Within rVV10, Ca$_6$SO$_2$Cl$_6$ [P$\bar{3}$1m] is found to have a stiffness matrix element C13 of 14.47 GPa, a stiffness matrix element C33 of 36.32 GPa, a stiffness matrix element C44 of 8.67 GPa and a Voigt-Reuss-Hill Poisson ratio ν$_{VRH}$ of 0.295.
Within PBEsol, purple gold (AuAl$_2$) (+2% uniaxial strain along [110]) is found to have an electronic DOS in a window of about ±0.2 eV centered on the Fermi energy of 0.304 states/eV per atom, an average band velocity magnitude at E$_F$ of 10.74 10⁵ m/s, an energy relative to the unstrained structure of 2.137 meV atom⁻¹ and a uniaxial normal stress (compression negative) of 2.173 GPa.
CoRu2Ni2 [I4mm] was studied in PBEsol, where its ΔE$_f$ equals 0.15 eV/atom.
Li$_2$MgF$_4$ [Cmmm] was studied in SCAN+rVV10, where its calculated E$_{gap}$ equals 9.01 eV.
Within PBEsol, C14 TiCr$_2$ (at 3 GPa) is found to have an electronic DOS in a window of about ±0.4 eV centered on the Fermi energy of 0.742 states/eV per atom.
LiMgFeO$_3$ [Imm2] (-1.5% uniaxial strain along [001]) was studied in PBEsol (remark: doubtful: it relaxed to a cell whose proportions differ from the given one's by over 8%), where its mean atomic volume equals 8.9 Å3/atom.
bcc hafnium was studied in LDA+SOC, where its electronic DOS in a window of about ±0.2 eV centered on the Fermi energy equals 1.913 states/eV per atom and its average band velocity magnitude at E$_F$ equals 3.909 10⁵ m/s.
Within r2SCAN, CoAu$_5$Al$_2$Bi$_2$ [P3m1] is found to have a mean atomic volume of 21.0 Å3/atom.
Within PBEsol+SOC, Ta2Co3NiSi4 [P-4m2] (on the lattice of Hf2Co3NiSi4) is found to have a net spin moment of 0.08 Bohr magnetons per atom.
Within PBE, Ti2Cr2FeBi2 [I4/m] is found to have a mean atomic volume of 18.3 Å3/atom.
BaPdAs [P$\bar{6}$m2] was studied in r2SCAN (remark: doubtful: the average over energy may be far from the value at the Fermi level itself, and can even change the other way), where its electronic DOS in a window of about ±0.2 eV centered on the Fermi energy equals 0.575 states/eV per atom.
La4InSbSe2 [P2/m] was studied in r2SCAN (remark: without LO-TO splitting), where its highest Γ-point phonon frequency equals 148 cm⁻¹.
Pd2CuSn [P4/mmm] (at 2 GPa) was studied in optB88-vdW, where its calculated E$_{gap}$ equals 0.00 eV.
Zr$_3$S$_2$Te$_2$Se$_2$ [P1] (P1 order with 60% unlike pairs) was studied in GAM (remark: doubtful: it includes the strain energy of another functional's geometry), where its energy relative to the P1 ordering with 67% unlike pairs equals 0.609 meV atom⁻¹.
Within HSEsol, Ni$_3$Cd [Pmm2] is found to have an electronic DOS in a window of about ±0.2 eV centered on the Fermi energy of 0.300 states/eV per atom, a spin polarisation near the Fermi level of -15.25 % and a largest single-site spin moment (m$_{max}$) of 0.924 μB.
Within rVV10, InSb$_3$STe$_5$ [Cm] is found to have a B$_0$ of 31 GPa.
Within PET-OMAD-S (machine-learned potential), InGaS$_3$ [P6$_1$] (+2% biaxial strain in the (0001) plane, other dimensions held) is found to have an energy relative to the unstrained structure of 3.426 meV atom⁻¹ and a ⟨σ$_∥$⟩ (tension positive) of 1.087 GPa.
Within PBEsol, Rb$_4$MoS$_4$ [P$\bar{4}$3m] is found to have a largest single-site spin moment (m$_{max}$) of 1.339 μB.
N-niobium pentoxide [C2/m] (-3.6% biaxial strain in the (001) plane) was studied in PBEsol (remark: doubtful: the cell isn't fully relaxed), where its energy relative to the unstrained structure equals 43.30 meV atom⁻¹ and its ⟨σ$_∥$⟩ (tension positive) equals -13.37 GPa.
CoGaB$_2$O$_6$ [R$\bar{3}$] (spins alternating (10-10) planes) was studied in r2SCAN, where its net spin moment equals 0.00 Bohr magnetons per atom.
Within r2SCAN, Li$_6$Mn$_5$SbO$_{12}$ [C2/m] is found to have a largest single-site spin moment (m$_{max}$) of 4.470 μB.
Within HSE06, Ca$_2$SnTe$_3$ [P$\bar{3}$m1] (remark: without LO-TO splitting) is found to have a highest Γ-point phonon frequency of 217 cm⁻¹.
Within HSE06, SrNbNO$_2$ [Ima2] is found to have a calculated E$_{gap}$ of 2.73 eV. When SrNbNO2 (alloy, I4/mcm) is measured, the band gap is 1.9 eV (optical absorption edge).
Within evGW0@r2SCAN, SnPt2S3Se3 [P3m1] (-0.8% biaxial strain in the (0001) plane) is found to have a calculated E$_{gap}$ of 1.35 eV.